Simulation summary

Calculations on MgCdZnO3 (P-3m1) (+2% biaxial strain in the (11-20) plane) with HSE06 yield a calculated band gap E_g of 2.4 eV.

With HSE06+D3(BJ)-ATM, we obtain for tetragonal HfO8Zr3 (No. 115) a calculated band gap E_g of 5.8 eV.

With revPBE, we obtain for rhombohedral MgO2Zn (No. 166) a calculated band gap E_g of 2.4 eV. When MgO2Zn (alloy, P63mc) is measured, the band gap is 4.5 eV (film).

With PBE, we obtain for orthorhombic Ba3HfO9Zr2 (No. 65) (+0.5% biaxial strain parallel to (001)) a calculated band gap E_g of 3.2 eV.

With PBE, we obtain for orthorhombic Hf3Nb4 (No. 42) (ε_[010] = -0.5%, uniaxial) a calculated band gap E_g of 0.0 eV.

With r2SCAN+rVV10, we obtain for TiSnPtSe6 (Cm) a calculated band gap E_g of 0.3 eV.

Calculations on Ga5Al3As8 (P3m1) (P3m1 order with 25% unlike pairs) with HSE06@PBE yield a calculated band gap E_g of 1.3 eV.

Calculations on tetragonal Al2AsSb (No. 115) (+3% (001) biaxial strain, out-of-plane dimension fixed) with PBEsol yield a calculated band gap E_g of 0.6 eV.

With PBE, we obtain for monoclinic MnTe2Zn (No. 8) (-0.75% biaxial strain parallel to (010)) a calculated band gap E_g of 1.0 eV. Experiment gives unstrained MnTe2Zn (alloy, F-43m) an optical gap of 2.0 eV (UV-vis-NIR absorption edge).

With B3LYP, we obtain for orthorhombic AlGaInSb3 (No. 44) (-2% biaxial strain parallel to (100)) a calculated band gap E_g of 1.2 eV.

With r²SCAN, we obtain for orthorhombic O8PbSn3 (No. 65) a calculated band gap E_g of 0.9 eV.

With PBE, we obtain for ferrite (Fe) (+3% (001) biaxial strain, out-of-plane dimension fixed) a calculated band gap E_g of 0.0 eV. Measurements on unstrained Fe (Im-3m) find a band gap of 0 eV (a metal, no gap).